DFT results

rhombohedral Sb₂SSeTe (space group R3m), ε_biax = -2.25% in the (0001) plane, all other strains zero by PBE0 (remark: doubtful: the step to a band edge, which was taken from another method's bands, may not hold here) => computed band gap 0.73 eV
SiO2 (space group P6222), at 6 GPa by HSE => computed band gap 7.44 eV; vs expt.: SiO2 (phase not stated) at ambient pressure: band gap = 9.0 eV (300 K)
Co2FeSi (space group Fm-3m) by LAK => computed band gap 0.00 eV
rhombohedral Zn₄Sn₂SiGeO₁₂ (space group R3), under 5 GPa by HSE06@PBE => computed band gap 3.54 eV
rhombohedral Ru₄GeSi₃ (space group R3) by GW (G0W0@PBEsol) => computed band gap 0.27 eV
ZrTiN2 (space group P-6m2), -1.5% biaxial strain in the (0001) plane by GGA-PBE => computed band gap 0.00 eV
cubic perovskite RbZnF3 (space group Pm-3m) by HSE06@PBE => computed band gap 6.30 eV
orthorhombic CaPbZr₂O₆ (space group Pmm2) by HSE06@PBE => computed band gap 4.62 eV
tetragonal Al₅P₃As₂ (space group I4̄m2) by HSE => computed band gap 2.17 eV
orthorhombic lead zirconate titanate 50/50 (Pb₂ZrTiO₆) (space group Pmm2) by DFT-LDA => computed band gap 2.28 eV
BaSnPb2O6 (space group P4/mmm) by revTPSS => computed band gap 0.00 eV
Ga3Al3P5As (space group P3m1), on the lattice of In3Al3P5As by HSE => computed band gap 1.64 eV
tetragonal Ca₂TiCrO₆ (space group P4/mmm) by GGA-PBEsol => computed band gap 0.00 eV
fluorite-type SrCl2 (space group Fm-3m), +1.5% shear strain between [110] and [001] by r²SCAN => computed band gap 5.74 eV; vs expt.: unstrained SrCl2 (Fm-3m): band gap = 7.5 eV (Cl K and L2)
InB4P5 (space group Cm) by GGA-PBE => computed band gap 0.00 eV
hexagonal KSrCO₃F (space group P6̄m2), ε_biax = +3% in the (112̄0) plane, all other strains zero by PBE0@PBE => computed band gap 6.39 eV; vs expt.: unstrained KSrCO3F (P-6m2): optical gap = 6.36 eV (single crystal, UV transmission cut-off wavelength)
cubic disilver selenide (Ag₂Se) (space group Pn3̄m) by GW (G0W0@PBE) => computed band gap 2.69 eV; vs expt.: Ag2Se (P212121): band gap = 0.2 eV (polycrystal)
monoclinic zinc metasilicate (ZnSiO₃) (space group Cm) by PBE+D3(BJ) => computed band gap 0.85 eV
cubic Sr₄SeS₃ (space group Pm3̄m) by GGA-PBEsol => computed band gap 2.20 eV
cubic common salt (NaCl) (space group Fm3̄m), same cell size and shape as NaBr by GW (G0W0@PBE) => computed band gap 7.61 eV; vs expt.: unstrained NaCl (Fm-3m): band gap = 8.7 eV (single crystal, direct)
AlB3N4 (space group Imm2) by HSE06@PBE => computed band gap 4.56 eV
PbHf2SiO8 (space group P3m1), at 8 GPa by r²SCAN => computed band gap 3.33 eV
monoclinic MnFe₃B₄ (space group Pm), (001) in-plane biaxial strain of +2% by GGA-PBE => computed band gap 0.00 eV
tetragonal TlAlH₄ (space group I4/mcm), (001) in-plane biaxial strain of +3% by DFT-LDA => computed band gap 0.00 eV